TiSiC2 [P3m1] | B3LYP | computed band-gap energy 2.13 eV
vacancy-ordered double perovskite PbCs2Cl6 | HSE06@PBE | computed band-gap energy 2.58 eV
RuMoCu2 [P4/mmm] | PBEsol+SOC | computed band-gap energy 0.00 eV
LiCa [Pm-3m] | DFT (r2SCAN) | computed band-gap energy 0.00 eV
rock-salt NaCl, on the lattice of AgCl | GW (G0W0 from PBE) | computed band-gap energy 8.49 eV; vs lab value: unstrained NaCl (Fm-3m): band gap 8.6 eV (298 K)
TiWC2 [P-4m2] | SCAN | computed band-gap energy 0.00 eV
K4BeAs2 [R-3m], on the lattice of K4BeP2 | HSE06@PBE | computed band-gap energy 1.79 eV
ZrO2 [P42/nmc], +1% uniaxial strain along [110] | GW (G0W0 from LDA) | computed band-gap energy 5.65 eV; vs lab value: unstrained ZrO2 (tetragonal, P42/nmc): band gap 5.8 eV
LiF [Fm-3m], at 5 GPa | DFT (PBEsol) | computed band-gap energy 9.64 eV; vs lab value: LiF (Fm-3m) at ambient pressure: band gap 13.6 eV (direct, at zone centre)
InAl2N3 [P3m1] | GLLB-SC | computed band-gap energy 2.35 eV
CuBa2O2Cl [R-3m] | hybrid DFT (HSE06) | computed band-gap energy 3.93 eV
CdO [Fm-3m], +0.8% uniaxial strain along [111] | PBE+D3(BJ) | computed band-gap energy 0.00 eV; vs lab value: unstrained CdO (Fm-3m): band gap 0.84 eV (100 K, thermoreflectance)
hexagonal Li3P, +2% biaxial strain in the (0001) plane, other dimensions held | GW (G0W0 from PBE) | computed band-gap energy 1.55 eV
SnSiO4 [I-4] | DFT (r2SCAN) | computed band-gap energy 3.95 eV
GeSiC2 [R3m], -3.6% biaxial strain in the (11-20) plane, other dimensions held | AM05 (remark: doubtful: the gap is so narrow that the bands may be crossed or inverted) | computed band-gap energy 0.03 eV
rock-salt ZrN, +1.5% uniaxial strain along [110], other dimensions held | vdW-DF-cx | computed band-gap energy 0.00 eV; vs lab value: unstrained ZrN (NaCl type, Fm-3m): band gap 0 eV (a metal, no gap)
SiGe [Pmma], -1.5% biaxial strain in the (001) plane | GW (G0W0 from PBE) | computed band-gap energy 0.67 eV; vs lab value: Si0.5Ge0.5 (alloy, amorphous): optical gap 1.45 eV (film, hydrogenated a-Si,Ge:H, about 50 at.% Ge, glow discharge, Tauc plot)
ScAlN2 [P3m1], -4.5% biaxial strain in the (0001) plane, other dimensions held | hybrid DFT (HSE06) | computed band-gap energy 4.42 eV
Be2SeS [P-4m2] | PBE0@PBE | computed band-gap energy 4.01 eV
cubic TiO2 [Fm-3m] | GFN1-xTB (tight binding) | computed band-gap energy 0.44 eV; vs lab value: TiO2 (anatase, I41/amd): band gap 3.2 eV (bulk)
antifluorite Li2Te [Fm-3m] | GW (G0W0 from PBE) | computed band-gap energy 3.62 eV
Li3Sb [Fm-3m] | DFT (PBEsol) | computed band-gap energy 0.71 eV; vs lab value: band gap 1.25 eV (β)
graphite (C) [P63/mmc], +0.5% biaxial strain in the (0001) plane | optB88-vdW | computed band-gap energy 0.00 eV; vs lab value: unstrained C (graphite, P63/mmc): band gap 0.0 eV (0 K)
AlBP2 [R3m], -1.5% biaxial strain in the (11-20) plane, other dimensions held | GLLB-SC | computed band-gap energy 0.79 eV